{"compound": "Ga2AlP2Sb", "space_group": "Imm2", "method": "PET-MAD-S 1.6 (machine-learned potential)", "Voigt–Reuss–Hill shear modulus [GPa]": 40.07, "isotropic Young's modulus in the Voigt–Reuss–Hill (VRH) scheme [GPa]": 100.3}
{"compound": "InAlNSb", "space_group": "P3m1", "method": "PET-OMat-S (machine-learned potential)", "Voigt–Reuss–Hill shear modulus [GPa]": 18.80, "isotropic Young's modulus in the Voigt–Reuss–Hill (VRH) scheme [GPa]": 51.40, "elastic constant C11 [GPa]": 86.69, "elastic constant C12 [GPa]": 58.68, "elastic constant C13 [GPa]": 40.69, "elastic constant C33 [GPa]": 130.6}
{"compound": "Zn5SSe3Te", "space_group": "Imm2", "method": "Stillinger-Weber (force field)", "Voigt–Reuss–Hill shear modulus [GPa]": 31.51, "isotropic Young's modulus in the Voigt–Reuss–Hill (VRH) scheme [GPa]": 83.20, "polycrystalline Poisson's ratio ν (Hill average)": 0.320, "longitudinal wave velocity of the polycrystalline aggregate [km s⁻¹]": 4.821, "transverse elastic wave velocity in the polycrystal [km s⁻¹]": 2.480, "ΘD (elastic) [K]": 288.9}
{"compound": "wurtzite MgS", "space_group": "P63mc", "system": "started as Cmc21", "method": "MACE-MPA-0 (machine-learned potential)", "Voigt–Reuss–Hill shear modulus [GPa]": 19.25, "isotropic Young's modulus in the Voigt–Reuss–Hill (VRH) scheme [GPa]": 51.69, "energy difference ΔE vs. the rock salt (B1) structure [meV/atom]": -0.74, "polycrystalline Poisson's ratio ν (Hill average)": 0.342, "longitudinal wave velocity of the polycrystalline aggregate [km s⁻¹]": 6.311, "transverse elastic wave velocity in the polycrystal [km s⁻¹]": 3.089}
{"compound": "RuPdTi2Ge4", "space_group": "Pm", "method": "SevenNet-0 (machine-learned potential)", "Voigt–Reuss–Hill shear modulus [GPa]": 33.06, "isotropic Young's modulus in the Voigt–Reuss–Hill (VRH) scheme [GPa]": 91.76, "polycrystalline Poisson's ratio ν (Hill average)": 0.388, "longitudinal wave velocity of the polycrystalline aggregate [km s⁻¹]": 4.875, "transverse elastic wave velocity in the polycrystal [km s⁻¹]": 2.086, "ΘD (elastic) [K]": 277.2}
{"compound": "HfW2MoN4", "space_group": "P3m1", "method": "PET-MAD-S 1.6 (machine-learned potential)", "Voigt–Reuss–Hill shear modulus [GPa]": 184.9, "isotropic Young's modulus in the Voigt–Reuss–Hill (VRH) scheme [GPa]": 463.6, "elastic constant C11 [GPa]": 483.3, "elastic constant C12 [GPa]": 196.7, "elastic constant C13 [GPa]": 214.9, "elastic constant C33 [GPa]": 629.3}
{"compound": "W4Ti", "space_group": "R-3m", "method": "PET-OMAD-S (machine-learned potential)", "Voigt–Reuss–Hill shear modulus [GPa]": 92.84, "isotropic Young's modulus in the Voigt–Reuss–Hill (VRH) scheme [GPa]": 247.8, "elastic constant C11 [GPa]": 373.8, "elastic constant C12 [GPa]": 191.3, "elastic constant C13 [GPa]": 185.3, "elastic constant C33 [GPa]": 377.5}
{"compound": "ZrSSe", "space_group": "P-3m1", "method": "r²SCAN+D3(BJ)", "Voigt–Reuss–Hill shear modulus [GPa]": 24.94, "isotropic Young's modulus in the Voigt–Reuss–Hill (VRH) scheme [GPa]": 60.92, "elastic constant C11 [GPa]": 130.3, "elastic constant C12 [GPa]": 26.35, "elastic constant C13 [GPa]": 8.84}
{"compound": "CdS", "space_group": "Cmcm", "system": "at the lattice parameters of MnS", "method": "r2SCAN meta-GGA", "Voigt–Reuss–Hill shear modulus [GPa]": 11.49, "isotropic Young's modulus in the Voigt–Reuss–Hill (VRH) scheme [GPa]": 32.62, "polycrystalline Poisson's ratio ν (Hill average)": 0.420, "longitudinal wave velocity of the polycrystalline aggregate [km s⁻¹]": 3.847, "transverse elastic wave velocity in the polycrystal [km s⁻¹]": 1.432, "ΘD (elastic) [K]": 174.3, "lab value": "unstrained CdS (P63mc): longitudinal speed of sound = 4.5 km/s (single crystal, 300 K, piezoelectrically active mode); unstrained CdS (hexagonal, P63mc): shear modulus = 15 GPa (polycrystal, 293 K), Young's modulus = 42 GPa (293 K, polycrystal average from single-crystal data), Poisson's ratio = 0.38 (polycrystal, 293 K); unstrained CdS (wurtzite, P63mc): transverse speed of sound = 1.84 km/s, Debye temperature = 219 K (0 K)"}
{"compound": "4H-Ge", "system": "relaxed from P63/mmc", "method": "DFT-LDA", "Voigt–Reuss–Hill shear modulus [GPa]": 55.25, "isotropic Young's modulus in the Voigt–Reuss–Hill (VRH) scheme [GPa]": 132.6, "elastic constant C11 [GPa]": 153.3, "elastic constant C12 [GPa]": 38.65, "elastic constant C13 [GPa]": 26.87, "elastic constant C33 [GPa]": 170.8, "lab value": "Ge (Fd-3m): shear modulus = 52 GPa (300 K), Young's modulus = 133 GPa (polycrystal, 298 K)"}
{"compound": "SnGeSSe3", "space_group": "Pm", "method": "PET-MAD-S 1.6+D3(BJ) (machine-learned potential)", "Voigt–Reuss–Hill shear modulus [GPa]": 17.72, "isotropic Young's modulus in the Voigt–Reuss–Hill (VRH) scheme [GPa]": 46.13}
{"compound": "Co4AgCu3", "space_group": "I4/mmm", "method": "SevenNet-l3i5 (machine-learned potential)", "Voigt–Reuss–Hill shear modulus [GPa]": 56.72, "isotropic Young's modulus in the Voigt–Reuss–Hill (VRH) scheme [GPa]": 153.9, "elastic constant C11 [GPa]": 207.0, "elastic constant C12 [GPa]": 177.5, "elastic constant C13 [GPa]": 149.9, "elastic constant C33 [GPa]": 244.8}
{"compound": "Sr2ZrSnO6", "space_group": "Amm2", "method": "MACE-MPA-0+D3(BJ) (machine-learned potential)", "Voigt–Reuss–Hill shear modulus [GPa]": 63.57, "isotropic Young's modulus in the Voigt–Reuss–Hill (VRH) scheme [GPa]": 166.1, "polycrystalline Poisson's ratio ν (Hill average)": 0.307, "longitudinal wave velocity of the polycrystalline aggregate [km s⁻¹]": 6.337, "transverse elastic wave velocity in the polycrystal [km s⁻¹]": 3.346, "ΘD (elastic) [K]": 461.3}
{"compound": "HgSnSeTe", "space_group": "R3m", "method": "SevenNet-l3i5 (machine-learned potential)", "Voigt–Reuss–Hill shear modulus [GPa]": 8.38, "isotropic Young's modulus in the Voigt–Reuss–Hill (VRH) scheme [GPa]": 23.68, "elastic constant C11 [GPa]": 63.07, "elastic constant C12 [GPa]": 38.13, "elastic constant C13 [GPa]": 35.97, "elastic constant C33 [GPa]": 62.42}
{"compound": "sphalerite (ZnS)", "method": "DFT (PBE)", "Voigt–Reuss–Hill shear modulus [GPa]": 32.70, "isotropic Young's modulus in the Voigt–Reuss–Hill (VRH) scheme [GPa]": 84.84, "elastic constant C11 [GPa]": 96.82, "elastic constant C12 [GPa]": 56.17, "elastic constant C44 [GPa]": 44.98, "lab value": "shear modulus = 31.5 GPa (sphalerite, 298 K, isotropic average), Young's modulus = 74.5 GPa (Cleartran grade), C11 = 104.62 GPa (cubic, single crystal, 298 K, constant E), C12 = 66.64 GPa (cubic, single crystal, 77 K, constant E), C44 = 45.1 GPa (cubic, single crystal, 298 K, adiabatic)"}
{"compound": "VMoGe2Si2", "space_group": "F222", "method": "PET-OMat-S (machine-learned potential)", "Voigt–Reuss–Hill shear modulus [GPa]": 109.8, "isotropic Young's modulus in the Voigt–Reuss–Hill (VRH) scheme [GPa]": 269.1, "polycrystalline Poisson's ratio ν (Hill average)": 0.225, "longitudinal wave velocity of the polycrystalline aggregate [km s⁻¹]": 6.759, "transverse elastic wave velocity in the polycrystal [km s⁻¹]": 4.025, "ΘD (elastic) [K]": 547.5}
{"compound": "MgCd2CoO4", "space_group": "Cm", "method": "MACE-MPA-0 (machine-learned potential)", "Voigt–Reuss–Hill shear modulus [GPa]": 23.30, "isotropic Young's modulus in the Voigt–Reuss–Hill (VRH) scheme [GPa]": 64.92, "polycrystalline Poisson's ratio ν (Hill average)": 0.393, "longitudinal wave velocity of the polycrystalline aggregate [km s⁻¹]": 4.987, "transverse elastic wave velocity in the polycrystal [km s⁻¹]": 2.095, "ΘD (elastic) [K]": 289.0}
{"compound": "cubic CsSnCl3", "space_group": "Pm-3m", "method": "r2SCAN meta-GGA", "Voigt–Reuss–Hill shear modulus [GPa]": 10.95, "isotropic Young's modulus in the Voigt–Reuss–Hill (VRH) scheme [GPa]": 28.79, "elastic constant C11 [GPa]": 57.37, "elastic constant C12 [GPa]": 10.04, "elastic constant C44 [GPa]": 6.16}
{"compound": "ScInAl2N4", "space_group": "P4/mmm", "method": "PET-OMat-S (machine-learned potential)", "Voigt–Reuss–Hill shear modulus [GPa]": 136.9, "isotropic Young's modulus in the Voigt–Reuss–Hill (VRH) scheme [GPa]": 335.5, "elastic constant C11 [GPa]": 418.2, "elastic constant C12 [GPa]": 50.53, "elastic constant C13 [GPa]": 143.9, "elastic constant C33 [GPa]": 323.0}
{"compound": "rock-salt InP", "space_group": "Fm-3m", "method": "SevenNet-l3i5 (machine-learned potential)", "Voigt–Reuss–Hill shear modulus [GPa]": 26.30, "isotropic Young's modulus in the Voigt–Reuss–Hill (VRH) scheme [GPa]": 70.66, "relative energy vs. the wurtzite polymorph [meV/atom]": 210.6, "polycrystalline Poisson's ratio ν (Hill average)": 0.344, "longitudinal wave velocity of the polycrystalline aggregate [km s⁻¹]": 4.403, "transverse elastic wave velocity in the polycrystal [km s⁻¹]": 2.149, "lab value": "InP (F-43m): Young's modulus = 95 GPa (polycrystal), Poisson's ratio = 0.292 (isotropic average of measured elastic constants), longitudinal speed of sound = 5.13 km/s; InP (zincblende, F-43m): shear modulus = 36.5 GPa (isotropic polycrystal average), transverse speed of sound = 3.1 km/s (300 K)"}
{"compound": "In2PSb", "space_group": "R3m", "method": "PET-OMAD-S (machine-learned potential)", "Voigt–Reuss–Hill shear modulus [GPa]": 20.83, "isotropic Young's modulus in the Voigt–Reuss–Hill (VRH) scheme [GPa]": 54.83, "elastic constant C11 [GPa]": 81.39, "elastic constant C12 [GPa]": 33.79, "elastic constant C13 [GPa]": 31.38, "elastic constant C33 [GPa]": 92.06}
{"compound": "Li3NbS4", "space_group": "P-43m", "system": "on the lattice of Li3CrS4", "method": "r2SCAN meta-GGA", "Voigt–Reuss–Hill shear modulus [GPa]": 6.96, "isotropic Young's modulus in the Voigt–Reuss–Hill (VRH) scheme [GPa]": 18.19, "elastic constant C11 [GPa]": 40.01, "elastic constant C12 [GPa]": 3.37, "elastic constant C44 [GPa]": 3.15}
{"compound": "LiBa2ReO6", "space_group": "Fm-3m", "system": "at the lattice parameters of LiSr2ReO6", "method": "MACE-MPA-0 (machine-learned potential)", "Voigt–Reuss–Hill shear modulus [GPa]": 58.42, "isotropic Young's modulus in the Voigt–Reuss–Hill (VRH) scheme [GPa]": 153.9, "elastic constant C11 [GPa]": 191.9, "elastic constant C12 [GPa]": 114.4, "elastic constant C44 [GPa]": 76.92, "polycrystalline Poisson's ratio ν (Hill average)": 0.317}
{"compound": "Zr2S3Se", "space_group": "P3m1", "method": "DFT-LDA", "Voigt–Reuss–Hill shear modulus [GPa]": 31.04, "isotropic Young's modulus in the Voigt–Reuss–Hill (VRH) scheme [GPa]": 75.59, "elastic constant C11 [GPa]": 142.4, "elastic constant C12 [GPa]": 30.02, "elastic constant C13 [GPa]": 12.26}
{"compound": "Lu2GaAlO6", "space_group": "Cm", "method": "MACE-MPA-0 (machine-learned potential)", "Voigt–Reuss–Hill shear modulus [GPa]": 64.25, "isotropic Young's modulus in the Voigt–Reuss–Hill (VRH) scheme [GPa]": 167.1}
{"compound": "GaAlBP3", "space_group": "P3m1", "method": "PET-MAD-S 1.6 (machine-learned potential)", "Voigt–Reuss–Hill shear modulus [GPa]": 64.00, "isotropic Young's modulus in the Voigt–Reuss–Hill (VRH) scheme [GPa]": 157.4, "elastic constant C11 [GPa]": 177.0, "elastic constant C12 [GPa]": 54.96, "elastic constant C13 [GPa]": 40.40, "elastic constant C33 [GPa]": 255.5}
{"compound": "zinc-blende SiGe", "method": "GFN1-xTB (tight binding)", "Voigt–Reuss–Hill shear modulus [GPa]": 39.16, "isotropic Young's modulus in the Voigt–Reuss–Hill (VRH) scheme [GPa]": 100.3, "ΔE relative to Imm2 [meV/atom]": 12.74, "polycrystalline Poisson's ratio ν (Hill average)": 0.281, "empirical-model Hv [GPa]": 5.913}
{"compound": "Co2PtNi2", "space_group": "R-3m", "method": "EAM (force field)", "Voigt–Reuss–Hill shear modulus [GPa]": 61.68, "isotropic Young's modulus in the Voigt–Reuss–Hill (VRH) scheme [GPa]": 165.7, "elastic constant C11 [GPa]": 274.5, "elastic constant C12 [GPa]": 135.3, "elastic constant C13 [GPa]": 116.1, "elastic constant C33 [GPa]": 299.9}
{"compound": "NbWSi4", "space_group": "C2/m", "method": "PET-OMAD-S (machine-learned potential)", "Voigt–Reuss–Hill shear modulus [GPa]": 137.3, "isotropic Young's modulus in the Voigt–Reuss–Hill (VRH) scheme [GPa]": 330.3}
{"compound": "LiAsBr4", "space_group": "C2/m", "method": "PBEsol+D3", "Voigt–Reuss–Hill shear modulus [GPa]": 14.01, "isotropic Young's modulus in the Voigt–Reuss–Hill (VRH) scheme [GPa]": 35.36, "polycrystalline Poisson's ratio ν (Hill average)": 0.262}
{"compound": "Zr2Nb3N5", "space_group": "I4/mmm", "method": "PET-OMat-S (machine-learned potential)", "Voigt–Reuss–Hill shear modulus [GPa]": 101.3, "isotropic Young's modulus in the Voigt–Reuss–Hill (VRH) scheme [GPa]": 269.7, "elastic constant C11 [GPa]": 396.0, "elastic constant C12 [GPa]": 261.7, "elastic constant C13 [GPa]": 139.1, "elastic constant C33 [GPa]": 516.3}
{"compound": "In5NAs4", "space_group": "I-4m2", "method": "PET-OMat-S (machine-learned potential)", "Voigt–Reuss–Hill shear modulus [GPa]": 27.23, "isotropic Young's modulus in the Voigt–Reuss–Hill (VRH) scheme [GPa]": 70.26, "elastic constant C11 [GPa]": 98.89, "elastic constant C12 [GPa]": 26.96, "elastic constant C13 [GPa]": 43.62, "elastic constant C33 [GPa]": 75.85}